DFT results

Calculations on hexagonal HfPt<sub>2</sub>Ga [P6<sub>3</sub>/mmc] with HSEsol (remark: without LO-TO splitting) yield a highest optical phonon frequency at Γ of 233 cm⁻¹.
With MACE-MPA-0 (machine-learned potential), we obtain for rhombohedral Ti<sub>2</sub>NAs [R3m] a wavenumber of the lowest-lying optical phonon at the Brillouin zone centre (negative if imaginary) of 175.7 cm⁻¹.
Calculations on tetragonal RbHgF [P4/nmm] (using the CsHgF cell parameters) with B3PW91 yield a calculated E<sub>g</sub>^dir of 3.174 eV.
With LDA, we obtain for tetragonal RuRh<sub>3</sub>Al<sub>4</sub> [P4/mmm] a density of states within about 0.2 eV of the Fermi energy of 0.226 states/eV per atom.
Calculations on monoclinic Fr<sub>2</sub>K<sub>3</sub>I<sub>2</sub>Br<sub>3</sub> [C2/m] with DD-PBE0 yield a calculated E<sub>g</sub>^dir of 6.346 eV.
With revTPSS, we obtain for tetragonal CaRu<sub>2</sub>SiP [I4mm] a volume of 16.1 Å3/atom.
Measurements on SiC (3C, F-43m) find a smallest direct gap of 6.0 eV (298 K). Calculations on SiC [P42/mnm] with HSE06 yield a calculated E<sub>g</sub>^dir of 3.855 eV.
With PBEsol+SOC, we obtain for tetragonal Mg<sub>4</sub>Mn<sub>4</sub>Si<sub>3</sub>Ge [I4mm] (uniaxial [110] strain of +1.5%) (remark: not the ground state; doubtful: the result may owe much to the strain of another method's geometry) a net magnetization of 0.69 μB/atom.
With r2SCAN, we obtain for monoclinic Ca<sub>2</sub>AlIn<sub>3</sub>O<sub>8</sub> [Pm] a volume of 13.0 Å3/atom.
Calculations on monoclinic BaLi<sub>2</sub>HfSe<sub>3</sub>S [Cm] with r2SCAN yield a calculated energy gap of 2.85 eV.
With PBEsol, we obtain for CeZrPd2Sb2 [C2/m] a unit-cell edge length a of 7.887 angstrom, a lattice parameter b of 4.555 angstrom, a unit-cell parameter c of 7.048 angstrom, a crystal density of 9.019 g/cc, a mean NN distance of 2.799 angstrom and a conventional-cell β of 90.02 °.
Experiment gives HgO (P3221) a density of 11.14 g/cm³ (trigonal) and a = 3.577, c = 8.681 Å (diffraction). With PBEsol, we obtain for HgO [P3221] a crystal density of 10.91 g/cc, a mean NN distance of 2.028 angstrom, a unit-cell edge length a of 3.614 angstrom, a unit-cell parameter c of 8.743 angstrom and an average nearest-neighbor distance at the 2-coordinate O site of 2.028 angstrom.